Computed values

- CdHg3Zn3Te7 (R3m, no. 160), -2.4% biaxial strain in the (0001) plane: DFT-HSE06 theoretical E_g 0.72 eV
- MgV2O5 (Cmcm, no. 63): DFT-r2SCAN theoretical E_g 0.36 eV
- TiOCl (Pmmn), -0.75% uniaxial strain along [010]: r2SCAN+rVV10 theoretical E_g 0.00 eV [measured: unstrained TiOCl (orthorhombic FeOCl type, Pmmn): band gap = 2.0 eV (optical spectroscopy)]
- ordered Mg0.5Cd0.5Cl (P6_3/mmc, no. 194): HISS (remark: doubtful: the gap is so narrow that the bands may be crossed or inverted) theoretical E_g 0.03 eV
- InAlWO6 (P-31c, no. 163), -1.2% biaxial strain in the (11-20) plane: DFT-HSE06 theoretical E_g 4.03 eV
- HgSnAs2 (Pmm2, no. 25): DFT-PBEsol theoretical E_g 0.00 eV
- ordered Hf0.5Zr0.5IrCoCd (P-4m2, no. 115): DFT-r2SCAN theoretical E_g 0.00 eV
- HfMo3V2N6 (P3m1): AM05 theoretical E_g 0.00 eV
- tungsten ditelluride (WTe2) (P-6m2, no. 187): HSE03 theoretical E_g 1.25 eV [measured: WTe2 (1T' monolayer, Pmn21): band gap = 0.06 eV (monolayer, film, ARPES)]
- TiNbMn4 (F-43m, no. 216): DFT-PBEsol theoretical E_g 0.00 eV
- TiSn2Pt2Te10 (P3m1, no. 156): DFT-HSE06 theoretical E_g 0.00 eV
- Mo5Fe (C2/m, no. 12): MS0 theoretical E_g 0.00 eV